Calculations on Cd5Zn2S7 [No. 160] with DFT-PBEsol yield a heat of formation of -0.6 eV per atom.

Calculations on Ba2TiSnO6 [No. 123] with PET-OMAD-S (machine-learned potential) yield a total energy with respect to the Pmm2-ordered phase of -1.440 meV per atom.

With DFT-PBEsol, we obtain for ordered Ge0.5Sn0.25Si0.25O2 [No. 71] (-2.4% biaxial strain in the (010) plane) a harmonic average of the effective mass of holes over crystal directions of 1.291 m0, a strain energy Es of 23.56 meV per atom and a mean biaxial stress (tension positive) of -16.44 GPa.

With DFT-PBEsol, we obtain for AlN [Fm-3m] a volumetric mass density of 4.084 g/cm3, a mean distance to the closest neighbouring atom of 2.027 Å, a unit-cell edge length a of 4.055 Å and a mean Al-site bond distance (CN = 6) of 2.027 Å. When AlN (Fm-3m) is measured, a = 4.045 Å (rock-salt (B1), X-ray powder diffraction). When AlN (hexagonal, P63mc) is measured, the density is 3.28 g/cm³.

With HSEsol, we obtain for rutile SnO2 (+2% biaxial strain in the (001) plane, other dimensions held) a calculated bandgap energy of 1.9 eV. When SnO2 (P42/mnm) is measured, the band gap is 3.5 eV (n-type electrode).

With TPSS, we obtain for In4CN3 [No. 221] a density of states N(E) averaged over approximately EF ± 0.2 eV of 0.345 states/eV per atom.

With PET-OMat-S+D3(BJ) (machine-learned potential), we obtain for LuTlPI [No. 160] a C44 of 17.40 GPa and a ν (Hill average) of 0.200.

Calculations on ordered BaHf0.5Zr0.5O3 [No. 123] (at 12 GPa) with PET-OMAD-S+D3(BJ) (machine-learned potential) yield a mean atomic volume of 13 Å3/atom.

Calculations on Be2YN2Cl [P-6m2] (+0.8% biaxial strain in the (0001) plane) with GLLB-SC yield an electron effective mass m* of 1.18 m0.

Calculations on InSn [No. 194] with PBE+D3(BJ) (remark: doubtful) yield a density of states N(E) averaged over approximately EF ± 0.2 eV of 0.559 states/eV per atom and a Fermi-surface average of vF of 10.71 10⁵ m/s.

With DFT-PBE, we obtain for Sc5InN6 [No. 10] (+2% uniaxial strain along [010]) a maximum first-shell bond length around nitrogen of 2.343 Å and an average lateral strain of -0.386 %.

With PET-OMat-S (machine-learned potential), we obtain for ZnP2O6 [No. 9] a mean atomic volume of 14 Å3/atom. Measurements on it find a volume of 13.17 Å³/atom (293 K, diffraction).